DFT results

compound & symmetry & system & theory & remark & result & experiment \\
\hline
AgCu2Ga & F-43m & - & PW91 & - & density of states within about 0.2 eV of the Fermi energy 0.268 states/eV per atom; average Fermi velocity 12.08 10⁵ m/s & - \\
MnFePt2Ni4 & C2/m & - & MACE-MPA-0 (machine-learned potential) & - & atomic volume 12.7 Å3/atom & - \\
NbReP & Pnma & at the lattice parameters of NbMnP & PBE & - & average nearest-neighbor distance 2.394 Å; avg. NN distance at the Re site (12 neighbors) 2.648 Å & - \\
LaRu3Si2 & P6/mmm & -3% strain applied along the [0001] axis & r2SCAN+SOC & doubtful: it relaxed to a cell whose proportions differ from the given one's by over 8% & atomic volume 16.5 Å3/atom & unstrained LaRu3Si2 (P63/m): volume 16.55 Å³/atom (diffraction) \\
CuMn4FeS8 & F-43m & - & PBEsol & - & ρ 4.646 g/cm^3; average nearest-neighbor distance 2.203 Å; lattice parameter along the a axis 9.478 Å; avg. NN distance at the Mn site (6 neighbors) 2.309 Å & - \\
CoFePdNi5 & P4/mmm & - & AM05 & - & total magnetic moment per atom 1.03 μ_B/atom & - \\
Al5P3As2 & R3m & - & PBE+D3(BJ) & - & reciprocal of the direction-averaged inverse hole effective mass 0.309 m₀ & - \\
CrMoO5 & P4/n & - & PBE+U & - & lattice parameter along the a axis 6.904 Å; unit-cell parameter c 3.738 Å & - \\
MnRu & Amm2 & on the lattice of MnNi & PBEsol & - & density of states within about 0.4 eV of the Fermi energy 0.933 states/eV per atom & - \\
Sc5In3N8 & Pmm2 & +2.4% strain applied along the [010] axis & PET-OMat-S (machine-learned potential) & - & strain-induced change in total energy 4.491 meV per atom; σ_uniaxial (tensile > 0) 4.804 GPa & - \\
ZrVSi4 & F222 & - & PET-OMat-S (machine-learned potential) & - & softest optical mode frequency at q = 0 (negative if unstable) 151.5 1/cm & - \\
La2CaSnO6 & R-3 & - & PBE & - & ρ 5.895 g/cm^3; average nearest-neighbor distance 2.175 Å; lattice parameter along the a axis 6.011 Å; unit-cell parameter c 14.38 Å; avg. NN distance at the Ca site (6 neighbors) 2.331 Å & - \\
Au2Se3 & Fdd2 & - & vdW-DF-C09 & doubtful: it relaxed to a cell whose proportions differ from the given one's by over 8% & atomic volume 22.9 Å3/atom & - \\
1T-SnSe2 & - & (0001) biaxial strain, ε = -1.2% & GW (G0W0@PBE) & - & calculated energy band gap 0.90 eV & SnSe2 (P-3m1): band gap 1.0 eV (n-type) \\
BAs & P6_3/mmc & - & GFN1-xTB (tight binding) & doubtful: it relaxed to a cell whose proportions differ from the given one's by over 8% & density of states within about 0.2 eV of the Fermi energy 0.413 states/eV per atom; average Fermi velocity 9.154 10⁵ m/s; relative energy vs. the sphalerite-type polymorph 993.7 meV per atom & - \\
Cs2FeF4 & I4/mmm & - & PBE+U & - & total magnetic moment per atom 0.00 μ_B/atom & - \\
CrTiMoN3 & P3m1 & - & PBE & - & total magnetic moment per atom 0.36 μ_B/atom & - \\
InGaSe2 & P-6m2 & - & SevenNet-0+D3(BJ) (machine-learned potential) & - & atomic volume 27.3 Å3/atom & - \\
HfZr2TiO8 & Pm & -0.5% uniaxial strain along [001] & LDA & - & reciprocal of the direction-averaged inverse hole effective mass 2.362 m₀; strain-induced change in total energy 0.061 meV per atom; σ_uniaxial (tensile > 0) -0.193 GPa & - \\
SbAlPAs & Cc & - & PET-OMat-S (machine-learned potential) & doubtful: it relaxed to a cell whose proportions differ from the given one's by over 8% & atomic volume 24.2 Å3/atom & - \\
TlAlAs2 & P4/mmm & P = 4.5 GPa & revPBE & - & softest optical mode frequency at q = 0 (negative if unstable) 46.02 1/cm & - \\
Si4C3Ge & Amm2 & - & r2SCAN+D3(BJ) & - & density of states within about 0.2 eV of the Fermi energy 0.093 states/eV per atom & - \\
beta-GaAlO3 & C2/m & (010) biaxial strain, ε = +3.6% & RPBE & - & strain-induced change in total energy 26.67 meV per atom; average in-plane stress (tensile positive) 10.53 GPa & - \\
PbSnO3 & P4mm & at the lattice parameters of PbTiO3 & HSE03 & - & calculated direct band gap 3.479 eV & unstrained PbSnO3 (Fd-3m): band gap 2.8 eV (powder, UV-vis diffuse reflectance) \\